DFT results

With r2SCAN, we obtain for Ge4 Ni2 Ta1 Zr1 in P4mm a volume per atom of 15.4 Å³ per atom.

With PBEsol+SOC, we obtain for Au1 Co7 in Fm-3m (on the lattice of Co7Cu) a net spin moment of 1.38 Bohr magnetons per atom.

Calculations on LiNbO3-type TiFeO3 with r2SCAN yield an a of 5.105 angstrom, a c-axis lattice parameter of 13.69 angstrom, a crystal density of 4.892 g/cm³ and a mean nearest-neighbour distance of 1.928 angstrom. Experiment gives it a = 5.123, c = 13.76 Å (powder diffraction) and a density of 4.9 g/cm³ (wangdaodeite (LiNbO3 type)).

Calculations on NaErO2 in I41/amd with MACE-MPA-0 (machine-learned potential) (remark: without LO-TO splitting) yield a highest phonon wavenumber at q = 0 (without LO–TO splitting) of 408 1/cm.

Calculations on SnSeO5 in C2/c with LAK yield an electron effective mass m* of 0.42 m_0.

Calculations on MoTaS2Te2 in P-6m2 with LDA yield a near-Fermi-level density of states (DOS, window half-width ≈ 0.2 eV) of 0.715 states/eV per atom.

Calculations on Al2 Ga1 N5 Tl2 in I-4m2 with PET-OMat-S+D3(BJ) (machine-learned potential) yield a volume per atom of 13.2 Å³ per atom.

With PET-OMAD-S (machine-learned potential), we obtain for Ir1 Ti7 in Fm-3m a volume per atom of 15.9 Å³ per atom.